Computed values

Q: What does MACE-MPA-0 (machine-learned potential) give for HfTiO4 in Cm (+2% biaxial strain in the (010) plane)?
A: The strain energy is 8.976 meV atom⁻¹ and the mean in-plane stress σ_∥ (positive = tensile) is 5.098 GPa.

Task: estimate the rev-vdW-DF2 result for Sn4Se3Te in Pm.
Answer: crystallographic density D_x 6.090 g/cm^3, average distance from each atom to its closest neighbor 2.811 angstrom, cell parameter a 4.564 angstrom, b lattice parameter 4.264 angstrom, unit cell dimension c 11.76 angstrom and β angle of the conventional unit cell 90.04 °

Task: estimate the DFT (PBE) result for B₂CoFe in I4̄m2, #119.
Answer: cell parameter a 2.940 angstrom, unit cell dimension c 14.71 angstrom, crystallographic density D_x 7.127 g/cm^3 and average distance from each atom to its closest neighbor 1.956 angstrom

Task: estimate the DFT (r2SCAN) result for CN₃Ti₄ in C2/m, #12 (uniaxially strained by +1.6% along [100]).
Answer: mean density of states in a window of roughly ±0.2 eV centred on E_F 0.349 states/eV per atom

Task: estimate the WC result for ordered In₀.₅Al₀.₅Sb in R3m, #160.
Answer: atomic volume 32.3 Å³ per atom

Q: What does DFT (PBE) give for CuGaO₈W₂ in P2, #3 (uniaxially strained by -3% along [100]) (remark: doubtful)?
A: The harmonic mean of the directional hole effective masses is 2.968 m₀.

Task: estimate the GW (G₀W₀@PBE) result for wurtzite ILi.
Answer: calculated minimum direct energy gap 6.355 eV
In the lab, ILi (P63mc) shows an optical gap of 6.12 eV (film, exciton spectrum).

Task: estimate the DFT (PBEsol) result for Co₂Ni₂Pt in R3m, #160.
Answer: cell parameter a 2.563 angstrom, unit cell dimension c 30.65 angstrom, crystallographic density D_x 12.30 g/cm^3, average distance from each atom to its closest neighbor 2.458 angstrom, shortest Pt–neighbor distance in the first coordination shell 2.563 angstrom and longest Pt–neighbour distance in the first coordination sphere 2.656 angstrom

Q: What does AM05 give for L12 Fe3Al in Pm-3m (spins ferromagnetic)?
A: The total magnetic moment per atom is 1.71 μ_B/atom.
Experiment gives Fe3Al (Fm-3m) a saturation moment per atom of 1.3 μB.

Q: What does PET-OMat-S+D3(BJ) (machine-learned potential) give for SSeSi in P3m1, #156 (constrained to the GeSSe lattice) (remark: without LO-TO splitting)?
A: The highest phonon wavenumber at q = 0 (without LO–TO splitting) is 481 cm-1.

Task: estimate the DFT-LDA result for hexagonal MoSi₂.
Answer: Voigt–Reuss–Hill shear modulus 161.8 GPa, Young's modulus (Voigt–Reuss–Hill average) 392.3 GPa, elastic tensor component C11 444.6 GPa, elastic tensor component C12 84.51 GPa, elastic tensor component C13 134.6 GPa and elastic tensor component C33 452.7 GPa
In experiments on MoSi2 (I4/mmm), the Young's modulus is 421 GPa (ceramic). In experiments on MoSi2 (tetragonal, I4/mmm), the shear modulus is 166.5 GPa (about 96% dense, 6.041 g/cc).

Q: What does WC give for As₃Ge₅ in P4/mmm, #123 (ordered, space group P4/mmm, 42% unlike pairs) (remark: doubtful: it includes the strain energy of another functional's geometry)?
A: The energy relative to the ordered Pm3̄m structure is 31.78 meV atom⁻¹.

Task: estimate the DFT (PBEsol) result for AlAs₂In₂Sb in P3m1, #156 (at p = 4 GPa).
Answer: atomic volume 26.6 Å³ per atom

Task: estimate the DFT (PBE) result for PdTe₂ in Pa3̄, #205.
Answer: atomic volume 24.9 Å³ per atom
Experiment gives PdTe2 (P-3m1) a volume of 23.90 Å³/atom (113 K, diffraction).

Task: estimate the optB88-vdW result for ordered Ca₀.₅Sr₀.₅F₂ in R3̄m, #166.
Answer: atomic volume 14.9 Å³ per atom

Q: What does GFN1-xTB (tight binding) give for NiSi in Pmmn (at 12 GPa) (remark: doubtful: it relaxed to a cell whose proportions differ from the given one's by over 8%; without LO-TO splitting)?
A: The highest phonon wavenumber at q = 0 (without LO–TO splitting) is 371 cm-1.
In experiments on NiSi (Pnma), the highest zone-centre phonon is 398 cm⁻¹ (film, Raman scattering at room temperature).

Q: What does GFN1-xTB (tight binding) give for ordered Sn₀.₄Ge₀.₂Si₀.₄ in Imm2, #44 (uniaxially strained by +2.4% along [100])?
A: The strain energy is 3.173 meV atom⁻¹ and the uniaxial stress σ (positive in tension) is 1.537 GPa.

Task: estimate the DFT (r2SCAN) result for Bi₂F₈KRb in P2/m, #10 (remark: doubtful).
Answer: harmonic mean of the directional hole effective masses 2.886 m₀

Task: estimate the DFT (PBE) result for ordered SnS₀.₅Se₀.₅ in Pmm2, #25.
Answer: frequency of the lowest Γ-point optical mode (negative values denote imaginary frequencies) -71.34 cm-1

Task: estimate the WC result for CoCuFe in P3m1, #156 (constrained to the FeCoPt lattice).
Answer: mean density of states in a window of roughly ±0.2 eV centred on E_F 1.185 states/eV per atom, mean magnitude of the group velocity on the Fermi surface 2.202 10⁵ m/s, DOS spin polarization near E_F -68.66 % and maximum local spin moment 2.596 μB

Task: estimate the SevenNet-0 (machine-learned potential) result for As₂CaV₂ in P3̄m1, #164 ((0001) in-plane biaxial strain of +1.5%, no out-of-plane cell relaxation).
Answer: strain energy 3.777 meV atom⁻¹ and mean in-plane stress σ_∥ (positive = tensile) 1.957 GPa

Task: estimate the PET-OMAD-S (machine-learned potential) result for Ag₁₂AuIn₃ in Pmmm, #47 (uniaxially strained by +1.6% along [010]).
Answer: strain energy 0.982 meV atom⁻¹ and uniaxial stress σ (positive in tension) 1.133 GPa

Task: estimate the PBE+U result for Ag₃Mg₂O₆V in Fddd, #70.
Answer: enthalpy of formation -1.70 eV per atom

Task: estimate the PET-MAD-S 1.6 (machine-learned potential) result for MoSiC2 in R3m (remark: without LO-TO splitting).
Answer: highest phonon wavenumber at q = 0 (without LO–TO splitting) 764 cm-1

Task: estimate the PET-MAD-S 1.6 (machine-learned potential) result for Pb5S3Te2 in I4/mmm (-0.75% biaxial strain in the (110) plane).
Answer: strain energy 1.384 meV atom⁻¹ and mean in-plane stress σ_∥ (positive = tensile) -0.990 GPa

Task: estimate the DFT (PBEsol) result for CoNi3Ge2Si2 in Pm.
Answer: atomic volume 12.3 Å³ per atom

Task: estimate the DFT (PBE) result for Mg2CdHgTe4 in Cm (+2% biaxial strain in the (010) plane).
Answer: electron band mass 0.09 m₀

Q: What does AM05 give for FHfN in F4̄3m, #216 (remark: doubtful)?
A: The harmonic mean of the directional hole effective masses is 1.274 m₀.

Q: What does PET-OMat-S (machine-learned potential) give for Mg2HgTe3 in Imm2?
A: The Voigt–Reuss–Hill shear modulus is 11.22 GPa, the Young's modulus (Voigt–Reuss–Hill average) is 30.36 GPa, the ν_H is 0.353, the aggregate compressional wave velocity V_P is 3.159 km/s, the polycrystalline transverse sound velocity is 1.504 km/s and the Debye temperature from elastic wave velocities is 153.6 K.

Q: What does hybrid DFT (HSE06) give for a nanosheet of ordered WSe₁.₅Te₀.₅ (under an in-plane biaxial strain of +1.6%) (remark: doubtful)?
A: The ionisation energy is 5.22 eV.

Task: estimate the DFT (PBE) result for Au₃Pt in Pm3̄m, #221 (constrained to the Ru₃Pt lattice).
Answer: elastic tensor component C12 457.9 GPa

Q: What does DFT (r2SCAN) give for LaLuNbO₈Ta in P2, #3 ((010)-plane biaxial strain: +2%)?
A: The harmonic mean of the directional hole effective masses is 1.946 m₀, the strain energy is 9.302 meV atom⁻¹ and the mean in-plane stress σ_∥ (positive = tensile) is 5.997 GPa.